DFT results

GeHf₅N₈ (F-43m) was studied in GGA-PBEsol, where its bulk modulus K equals 228 GPa.
Within MACE-MPA-0 (machine-learned potential), Mn₅CdS (P4/mmm) is found to have a bulk modulus K of 86 GPa.
Within SevenNet-0 (machine-learned potential), C₇Si₅ (Cm) is found to have a bulk modulus K of 175 GPa.
fluorite-type platinum dialuminide (Fm-3m) was studied in PET-MAD-S 1.6 (machine-learned potential), where its bulk modulus K equals 126 GPa.
Y₃Ag₄ (R-3) was studied in PET-OMat-S (machine-learned potential), where its bulk modulus K equals 65 GPa.
Within LDA, cadmium selenide (F-43m) (using the CdS cell parameters) is found to have a bulk modulus K of 103 GPa. Measurements on unstrained CdSe (P63mc) find a bulk modulus of 53 GPa.
Ni2CoInBi (P3m1) was studied in SevenNet-0 (machine-learned potential) (remark: doubtful: it relaxed to a cell whose proportions differ from the given one's by over 8%), where its bulk modulus K equals 76 GPa.
Zn2Cd4SeTe5 (Pmm2) was studied in PET-MAD-S 1.6 (machine-learned potential), where its bulk modulus K equals 42 GPa.
Within GGA-PBEsol, In2AlGaSb3As (Cm) is found to have a bulk modulus K of 50 GPa.
Within MACE-MPA-0 (machine-learned potential), strontium aluminum tantalate (P4/mmm) is found to have a bulk modulus K of 161 GPa.
Within PET-MAD-S 1.6 (machine-learned potential), NbMoCN (R3m) is found to have a bulk modulus K of 275 GPa.
Within LDA, boron phosphide (R3m) is found to have a bulk modulus K of 70 GPa. In the lab, BP (F-43m) shows a bulk modulus of 172 GPa.
Within SevenNet-0 (machine-learned potential), Ti₃Pt₃GeSi₂ (P-6) is found to have a bulk modulus K of 171 GPa.
Within PET-OMAD-S+D3(BJ) (machine-learned potential), Mg₂SSe (P-4m2) is found to have a bulk modulus K of 55 GPa.
Mg₅S₃Se₂ (R3m) was studied in MACE-MPA-0 (machine-learned potential), where its bulk modulus K equals 52 GPa.
Within MACE-MPA-0 (machine-learned potential), Pb₃HfTi₂O₉ (Pmm2) is found to have a bulk modulus K of 70 GPa.
SnSi₄C₅ (Imm2) was studied in GFN1-xTB (tight binding), where its bulk modulus K equals 195 GPa.
Within PET-MAD-S 1.6 (machine-learned potential), Ta₂NbWSe₈ (P-1) is found to have a bulk modulus K of 71 GPa.
Within AM05, Bi2O2Se (I4/mmm) is found to have a bulk modulus K of 84 GPa.
Within MACE-MPA-0 (machine-learned potential), hexagonal gallium(III) nitride (using the AlN cell parameters) is found to have a bulk modulus K of 226 GPa. As measured, unstrained GaN (hexagonal, P63mc) has a bulk modulus of 210 GPa (Voigt average of measured single-crystal stiffnesses).
Within SevenNet-0 (machine-learned potential), HfZrGe2O8 (I-4) is found to have a bulk modulus K of 208 GPa.
WN (P63mc) was studied in GGA-PBEsol, where its bulk modulus K equals 321 GPa. In the lab, WN (P-6m2) shows a bulk modulus of 342 GPa (powder, hydrostatic volume compression).
BaBiO₂Cl (Cmcm) (using the PbBiO₂Cl cell parameters) was studied in PET-MAD-S 1.6 (machine-learned potential), where its bulk modulus K equals 72 GPa.
Within MACE-MPA-0 (machine-learned potential), Ti₃VSi₄ (Pmmm) is found to have a bulk modulus K of 138 GPa.
Within LDA, HfTa₂C₃ (Immm) is found to have a bulk modulus K of 328 GPa.
Within MEAM (force field), Fe₃Mn (R-3m) is found to have a bulk modulus K of 165 GPa.
Within LDA, CsCl-type YRh is found to have a bulk modulus K of 132 GPa.
rock-salt GeS (Fm-3m) was studied in PET-OMAD-S (machine-learned potential), where its bulk modulus K equals 70 GPa. Measurements on GeS (alpha-SnS type, Pnma) find a bulk modulus of 40.7 GPa.
CdMg₇S₆Te₂ (P3m1) was studied in PET-OMat-S (machine-learned potential), where its bulk modulus K equals 47 GPa.
Within GGA-PBEsol, alpha-cesium lead triiodide is found to have a bulk modulus K of 17 GPa. In experiments on CsPbI3 (Pnma), the bulk modulus is 14 GPa (powder, synchrotron XRD in a diamond anvil cell).
In₂GaAlSb₄ (Cm) was studied in PET-OMat-S (machine-learned potential), where its bulk modulus K equals 40 GPa.
Within SevenNet-l3i5 (machine-learned potential), ScAl₅N₆ (R3) is found to have a bulk modulus K of 180 GPa.